Ba2AgO6I [Fm-3m, no. 225] by DFT (PBE) → bulk modulus K 88 GPa
GaBP2 [P-4m2, no. 115] by PBE+D3(BJ) (remark: doubtful: the gap is so narrow that the bands may be inverted) → average electron effective mass 0.25 mₑ
NaLiB2Cl8 [Amm2, no. 38] by DFT (PBEsol) → average electron effective mass 0.48 mₑ
GeBi4Te7 [P-3m1, no. 164] by vdW-DF-cx (remark: doubtful: it includes the strain energy of another functional's geometry) → formation energy from the elements -0.22 eV atom⁻¹ [observed: formation enthalpy -191 kJ/mol]
SnSi6C7 [R3m, no. 160], under biaxial strain of -1% in the (0001) plane by DFT (r2SCAN) → length of lattice vector a 3.117 angstrom, c-axis lattice parameter 54.42 angstrom, ρ_calc 4.040 g/cm^3, mean distance to the closest neighbouring atom 1.890 angstrom, minimum first-shell distance around C 1.834 angstrom, longest center-to-vertex distance in the C coordination polyhedron 2.036 angstrom
HgZnTe2 [R-3m, no. 166] by DFT (r2SCAN) → ρ_calc 8.346 g/cm^3, mean distance to the closest neighbouring atom 2.913 angstrom, length of lattice vector a 4.170 angstrom, Hg-site bond length averaged over the 6 nearest neighbours 3.062 angstrom
GeSiO4 [Cmmm], +2% uniaxial strain along [010] by PET-MAD-S 1.6 (machine-learned potential) → volume 8.7 Å³/atom
In3Ga2AlSb6 [Cm, no. 8] by PET-OMAD-S (machine-learned potential) (remark: without LO-TO splitting) → ω_max(Γ) 299 cm^-1
InGaSSe, isolated sheet, biaxial in-plane strain ε = -0.75% by SevenNet-0 (machine-learned potential) → strain energy E_s 0.804 meV per atom, average in-plane stress (tensile positive) -0.548 N/m
Y2InN3 [P-3m1], +2% uniaxial strain along [0001], other dimensions held by DFT (LDA) → strain energy E_s 5.380 meV per atom, tension-positive uniaxial stress 6.610 GPa
AlCu2InO4 [P-3m1, no. 164] by MACE-MPA-0 (machine-learned potential) (remark: without LO-TO splitting) → ω_max(Γ) 711 cm^-1
rhombohedral bismuth ferrite, under 10 GPa by DFT (PBE) → magnetic moment per atom 0.00 μ_B/atom [observed: BiFeO3 (perovskite): saturation moment per atom 0.01 μB (in a saturating field, 5 K, weak ferromagnetism of canted antiferromagnet, epitaxial film, SQUID magnetometry)]
tantalum pentoxide (Ta2O5) [Cmmm, no. 65] by DFT (PBE) → volume 14.1 Å³/atom [observed: Ta2O5 (Pmmm): volume 12.73 Å³/atom (diffraction)]
titanium disulfide (TiS2) [P-3m1, no. 164] by PBE+D3(BJ) → volume 17.9 Å³/atom [observed: volume 18.96 Å³/atom (diffraction)]
L12 PtAu3, -1% uniaxial strain parallel to [111] by EAM (force field) → strain energy E_s 0.829 meV per atom, tension-positive uniaxial stress -1.540 GPa
B1 indium arsenide by DFT (r2SCAN) → electronic DOS in a window of about ±0.2 eV centered on the Fermi energy 0.539 states/eV per atom, mean Fermi velocity ⟨v_F⟩ 7.938 10⁵ m/s, Voigt–Reuss–Hill shear modulus 32.59 GPa, isotropic Young's modulus in the Voigt–Reuss–Hill (VRH) scheme 85.06 GPa, elastic modulus C11 150.0 GPa, elastic modulus C12 34.01 GPa [observed: InAs (F-43m): shear modulus 28 GPa, Young's modulus 74 GPa]